Simulation summary

Crystal  Symmetry  Case  Functional  Remark  Result  experiment
CaGe2As2  R-3m  sheet, 1 layer  rVV10  -  VBM depth below vacuum 4.49 eV  -
tetragonal VCu8  I4/mmm  -  r²SCAN  not the ground state  near-Fermi-level density of states (DOS, window half-width ≈ 0.4 eV) 0.493 states/eV per atom; electron spin polarization in an energy window around EF 25.43 %; largest on-site spin moment 2.104 Bohr magnetons  -
tetragonal SrIrSi  P4/nmm  neutral strontium vacancy defect (v_{Sr}), 24-atom cell  optB88-vdW  -  near-Fermi-level density of states (DOS, window half-width ≈ 0.4 eV) 0.499 states/eV per atom  -
Au6Sn2BiSb3  Amm2  -  r²SCAN  -  enthalpy of formation -0.05 eV atom⁻¹  -
monoclinic Ca5As4P4  C2/m  (010) surface, 12.1 Å film  HSE06  -  theoretical minimum direct band gap 2.006 eV  -
monoclinic K2CdSbH  P2_1/m  (100) surface, 21.2 Å film  LDA  -  VBM depth below vacuum 1.85 eV  -
tetragonal CdSn4Se5  I4/mmm  (001) surface, 14.7 Å film  r²SCAN  -  near-Fermi-level density of states (DOS, window half-width ≈ 0.2 eV) 0.110 states/eV per atom  -
Rb3OI  Pm-3m  Te substituting for I, 1 in 7  MS0  -  total spin moment per cell 1 Bohr magnetons; largest on-site spin moment 0.269 Bohr magnetons  -
Ta6Nb2CN3  P2/m  W substituting for Nb, 1 in 4  HSE06  -  substitutional energy 1.45 eV  -
calcite LuBO3  -  -  SCAN+rVV10  -  average volume per atom 11.1 Å3/atom  volume 11.31 Å³/atom (diffraction)
trigonal Ca2Bi2Se5  P-3m1  -  r²SCAN+D3(BJ)  -  theoretical maximum bandgap in the neighbourhood of the Fermi energy 1.232 eV; theoretical ε(lowest unoccupied) − ε(highest occupied) 1.232 eV  -
beta-Y2Si2O7  -  manganese on the silicon site (Mn_{Si}), 1 in 6  HSE06  -  theoretical maximum bandgap in the neighbourhood of the Fermi energy 2.888 eV; theoretical ε(lowest unoccupied) − ε(highest occupied) 2.888 eV; total spin moment per cell 3 Bohr magnetons; largest on-site spin moment 2.462 Bohr magnetons  -